At the r²SCAN level, ScAl3O6 in R32 (R32 order with 50% unlike pairs) (remark: doubtful: it includes the strain energy of another functional's geometry) shows an energy relative to the R3 ordering of 40.87 meV/atom.

At the PET-MAD-S 1.6 (machine-learned potential) level, Y4Te2Se in R-3m, #166 shows an elastic tensor component C44 of 42.41 GPa.

At the revTPSS level, WVS2Se2 in P3m1, #156 shows a calculated bandgap energy of 0.00 eV.

At the r²SCAN level, MgZn2O3 in P3m1, #156 (-0.75% biaxial strain parallel to (0001)) shows a lattice constant a of 3.229 Å, a cell length c of 15.63 Å, a volumetric mass density of 4.778 g cm⁻³, an average nearest-neighbor distance of 1.966 Å, a min. Mg–1NN distance of 1.953 Å and a longest center-to-vertex distance in the Mg coordination polyhedron of 1.974 Å.

According to PBE, W2CO in Cc has an electronic DOS in a window of about ±0.4 eV centered on the Fermi energy of 0.423 states/eV per atom.

According to r²SCAN, tristrontium tungstate in R-3, #148 (at the lattice parameters of Ca3WO6) has an average nearest-neighbor distance of 2.028 Å and an average Sr-site bond length (6 nearest neighbors) of 2.382 Å.

According to PBEsol, GdTiO3 in Pm-3m, #221 has an average volume per atom of 11.5 Å³ per atom.

According to LDA, Cu3Zn2Al5 in Cm, #8 (+2.4% [001] uniaxial strain, lateral dimensions fixed) has an electronic DOS in a window of about ±0.2 eV centered on the Fermi energy of 0.272 states/eV per atom, an elastic strain energy of 4.253 meV/atom and a uniaxial stress (tension positive) of 3.753 GPa.

According to PBE, MgV2O4 in Imma, #74 has a formation energy from the elements of -2.36 eV atom⁻¹.

According to MACE-MPA-0 (machine-learned potential), VTaO4 in Cmmm (at 5 GPa) has an average volume per atom of 11.2 Å³ per atom.

At the PBE level, RhPtO4 in Pmmm, #47 shows a lattice constant a of 3.167 Å, a unit-cell parameter b of 6.445 Å, a cell length c of 6.456 Å, a volumetric mass density of 9.122 g cm⁻³, an average nearest-neighbor distance of 1.988 Å and a min. Rh–1NN distance of 1.985 Å.

When SiC (P3m1) is measured, the volume is 10.34 Å³/atom (diffraction). At the non-SCC DFTB (tight binding) level, 19H-silicon carbide in P3m1, #156 shows an average volume per atom of 10.5 Å³ per atom.

According to SevenNet-0 (machine-learned potential), CuCoAl2 in Fm-3m, #225 has a lowest Γ-point phonon frequency excluding acoustic modes (imaginary reported as negative) of 102.0 cm-1.

At the PET-OMAD-S+D3(BJ) (machine-learned potential) level, Bi6Te5Se in P3m1 shows an incompressibility of 44 GPa.

At the PBE level, Ti2TaWCo8 in R3m, #160 (+2% biaxial strain parallel to (0001)) (remark: doubtful) shows an elastic strain energy of 12.24 meV/atom.

According to PBE+D3(BJ), HfZrGe2O8 in Pmm2, #25 (at 2 GPa) has a lattice constant a of 3.375 Å, a unit-cell parameter b of 3.490 Å, a cell length c of 10.73 Å, a volumetric mass density of 7.132 g cm⁻³, an average nearest-neighbor distance of 1.948 Å and a min. Ge–1NN distance of 1.896 Å.